Simulation summary

Compound & Symmetry & System & Method & Remark & Result & experiment \\
\hline
ScGe$_{2}$SbTe$_{5}$ & P3m1, No. 156 & - & r2SCAN & - & CBM effective mass 0.20 mₑ & - \\
PbSrHf$_{2}$O$_{6}$ & Pmm2, No. 25 & [010], [100] shear strain component = +1.5% & SevenNet-l3i5 (machine-learned potential) & - & strain energy 0.764 meV per atom; shear stress τ 1.131 GPa & - \\
Sc$_{3}$Al$_{2}$N$_{5}$ & I4/mmm, No. 139 & [110], [001] shear strain component = +3.38% & PBEsol & - & strain energy 6.913 meV per atom; shear stress τ 6.422 GPa & - \\
ZrTiGe$_{2}$Si$_{2}$ & F222, No. 22 & +1.5% (001) biaxial strain & WC & - & DOS near E$_{F}$ (about ±0.2 eV) 0.360 states/eV per atom & - \\
TaWTe4 & - & sheet & LDA+SOC & - & DOS near E$_{F}$ (about ±0.2 eV) 0.634 states/eV per atom & - \\
FeCuSi4 & R-3m & - & PBE & - & heat of formation -0.1 eV per atom & - \\
Ba$_{2}$TiSnO$_{6}$ & Pmm2, No. 25 & under uniaxial strain of +1.5% in the [001] direction & PBE & - & average volume per atom 14 Å³/atom & - \\
cubic perovskite BaRuO$_{3}$ & Pm$\bar{3}$m, No. 221 & under uniaxial strain of +1% in the [111] direction & PBEsol & doubtful & magnetic moment per atom 0.2 μB/atom & unstrained BaRuO3 (3C cubic perovskite, Pm-3m): saturation moment per atom 0.16 μB \\
Zn$_{2}$GeO$_{4}$ & I$\bar{4}$2d, No. 122 & - & PBEsol & - & average volume per atom 12 Å³/atom & Zn2GeO4 (R-3): volume 13.41 Å³/atom (diffraction) \\
Ge$_{2}$BiSb$_{3}$Te$_{8}$ & C222, No. 21 & - & PBE & - & a-axis length 8.678 Å; b lattice parameter 12.15 Å; lattice parameter c 8.703 Å; crystallographic density D$_{x}$ 6.300 g/cc; average nearest-neighbor distance 3.039 Å & - \\
bcc V & - & - & MACE-MPA-0 (machine-learned potential) & - & K$_{0}$ 185 GPa & bulk modulus 155.57 GPa (cubic, 298 K) \\
TlGa$_{3}$AlAs$_{5}$ & R3m, No. 160 & - & HSE06 & - & computed electronic band gap 0.3 eV & - \\